Computed values

CaO, under biaxial strain of -1% in the (111) plane; DFT-PBEsol (remark: without LO-TO splitting); highest-frequency Γ mode without LO–TO splitting 288 cm⁻¹ [experiment: unstrained CaO (Fm-3m): highest zone-centre phonon 311 cm⁻¹]
rocksalt PbSe in Fm-3m, no. 225, uniaxial ε_[111] = -3.6%, ε_⊥ = 0; DFT-PBEsol (remark: without LO-TO splitting); highest-frequency Γ mode without LO–TO splitting 74 cm⁻¹ [experiment: unstrained PbSe (NaCl type, Fm-3m): zone-centre TO phonon 44 cm⁻¹ (77 K)]